Calculated properties

Within r2SCAN meta-GGA, triclinic In2P2S2Te5Se (space group P1) (-0.5% uniaxial strain along [010]) (remark: doubtful: two programs disagree under PBEsol) is found to have a c lattice constant of 8.793 angstrom.
Within HSE06 hybrid DFT, tetragonal CsO4I (space group I41/amd) (remark: doubtful: two programs disagree under PBEsol) is found to have a c lattice constant of 14.83 angstrom.
wurtzite BeO (space group P63mc) (+2% biaxial strain in the (10-10) plane) was studied in r2SCAN meta-GGA, where its c lattice constant equals 4.457 angstrom, its mass density equals 2.940 g/cc, its mean nearest-neighbour (NN) spacing equals 1.645 angstrom, its shortest Be–neighbor distance in the first coordination shell equals 1.645 angstrom, its distance from beryllium to the furthest atom in its first coordination sphere equals 1.680 angstrom and its relative change in the (10-10) interplanar spacing equals -0.884 %. As measured, unstrained BeO (alpha, hexagonal, P63mc) has a density of 3 g/cm³. As measured, unstrained BeO (bromellite, wurtzite type, P63mc) has a = 2.69, c = 4.34 Å.
Within r2SCAN meta-GGA, trigonal AuMgNaF6 (space group P312) (remark: doubtful: two programs disagree under PBEsol) is found to have a c lattice constant of 4.673 angstrom.
tetragonal ZnNi2FeN (space group P4/mmm) was studied in r2SCAN meta-GGA (remark: doubtful: two programs disagree under PBEsol), where its c lattice constant equals 3.714 angstrom.
tetragonal Co2CdP2 (space group I4/mmm) (-0.75% biaxial strain in the (100) plane) was studied in r2SCAN meta-GGA, where its c lattice constant equals 8.762 angstrom, its mass density equals 7.409 g/cc, its mean nearest-neighbour (NN) spacing equals 2.349 angstrom, its shortest P–neighbor distance in the first coordination shell equals 2.210 angstrom, its distance from phosphorus to the furthest atom in its first coordination sphere equals 2.224 angstrom and its relative change in the (100) interplanar spacing equals 0.734 %.
monoclinic N3SO2F (sulfuryl azide fluoride) (space group Cc) (at 0.5 GPa) was studied in r2SCAN+D3(BJ), where its c lattice constant equals 4.888 angstrom, its mass density equals 2.214 g/cc, its mean nearest-neighbour (NN) spacing equals 1.327 angstrom, its shortest O–neighbor distance in the first coordination shell equals 1.414 angstrom and its distance from oxygen to the furthest atom in its first coordination sphere equals 1.418 angstrom. Experiment gives N3SO2F (Cc) a = 7.002, b = 13.512, c = 5.017 Å (150 K, X-ray diffraction, on the paper's own axes).
GaAlN2 (space group P4/mmm) (+2% biaxial strain in the (100) plane) was studied in r2SCAN meta-GGA, where its c lattice constant equals 4.223 angstrom, its mass density equals 5.659 g/cc, its mean nearest-neighbour (NN) spacing equals 2.082 angstrom, its shortest N–neighbor distance in the first coordination shell equals 2.082 angstrom, its distance from nitrogen to the furthest atom in its first coordination sphere equals 2.111 angstrom and its relative change in the (100) interplanar spacing equals -0.623 %.
rutile tin(IV) oxide (space group P42/mnm) (-1.2% biaxial strain in the (100) plane) was studied in HSE06 hybrid DFT, where its c lattice constant equals 3.150 angstrom, its mass density equals 7.004 g/cc, its mean nearest-neighbour (NN) spacing equals 2.048 angstrom, its shortest Sn–neighbor distance in the first coordination shell equals 2.048 angstrom, its distance from tin to the furthest atom in its first coordination sphere equals 2.059 angstrom and its relative change in the (100) interplanar spacing equals 1.531 %. As measured, unstrained SnO2 (rutile, P42/mnm) has a = 4.737, c = 3.186 Å (low temperature). As measured, unstrained SnO2 (tetragonal, P42/mnm) has a density of 7 g/cm³.
Within r2SCAN meta-GGA, tetragonal Hf2Ba3O7 (space group I4/mmm) (+1.5% biaxial strain in the (100) plane) is found to have a c lattice constant of 22.14 angstrom, a mass density of 7.527 g/cc, a mean nearest-neighbour (NN) spacing of 2.273 angstrom, a shortest Ba–neighbor distance in the first coordination shell of 2.736 angstrom, a distance from barium to the furthest atom in its first coordination sphere of 2.993 angstrom and a relative change in the (100) interplanar spacing of -0.722 %.
IrPt4 (space group I4/m) (+2% uniaxial strain along [110]) was studied in r2SCAN meta-GGA, where its c lattice constant equals 3.883 angstrom, its mass density equals 21.35 g/cc, its mean nearest-neighbour (NN) spacing equals 2.746 angstrom, its shortest Pt–neighbor distance in the first coordination shell equals 2.745 angstrom, its distance from platinum to the furthest atom in its first coordination sphere equals 2.851 angstrom and its mean transverse normal strain equals -0.740 %.
hexagonal AlInZn3 (space group P63mc) was studied in r2SCAN meta-GGA (remark: doubtful), where its c lattice constant equals 22.51 angstrom.
Within r2SCAN+D3(BJ), BaPbI (space group R-3m) (+3% uniaxial strain along [11-20]) is found to have a c lattice constant of 36.60 angstrom, a mass density of 5.919 g/cc, a mean nearest-neighbour (NN) spacing of 3.312 angstrom, a shortest Ba–neighbor distance in the first coordination shell of 3.419 angstrom, a distance from barium to the furthest atom in its first coordination sphere of 3.552 angstrom and a mean transverse normal strain of -1.182 %.
rhombohedral GaAl2Lu2N5 (space group R-3m) (-3.6% uniaxial strain along [1-100]) was studied in r2SCAN meta-GGA, where its c lattice constant equals 37.77 angstrom, its mass density equals 8.696 g/cc, its mean nearest-neighbour (NN) spacing equals 2.072 angstrom, its shortest N–neighbor distance in the first coordination shell equals 2.022 angstrom, its distance from nitrogen to the furthest atom in its first coordination sphere equals 2.299 angstrom and its mean transverse normal strain equals 1.148 %.
rhombohedral MnNa3H6 (space group R-3) (-3.6% biaxial strain in the (11-20) plane) was studied in HSE06 hybrid DFT, where its c lattice constant equals 12.41 angstrom, its mass density equals 2.115 g/cc, its mean nearest-neighbour (NN) spacing equals 1.821 angstrom, its shortest Na–neighbor distance in the first coordination shell equals 2.114 angstrom, its distance from sodium to the furthest atom in its first coordination sphere equals 3.072 angstrom and its relative change in the (11-20) interplanar spacing equals 2.141 %.
scheelite-type CaMoO4 (space group I41/a) (-0.5% biaxial strain in the (110) plane) was studied in HSE06 hybrid DFT, where its c lattice constant equals 11.40 angstrom, its mass density equals 4.247 g/cc, its mean nearest-neighbour (NN) spacing equals 1.876 angstrom, its shortest O–neighbor distance in the first coordination shell equals 1.761 angstrom, its distance from oxygen to the furthest atom in its first coordination sphere equals 1.763 angstrom and its relative change in the (110) interplanar spacing equals 0.407 %. Experiment gives unstrained CaMoO4 (scheelite, I41/a) a density of 4.256 g/cm³ (298 K, X-ray diffraction). Experiment gives unstrained CaMoO4 (scheelite, tetragonal, I41/a) a = 5.227, c = 11.449 Å (powder XRD).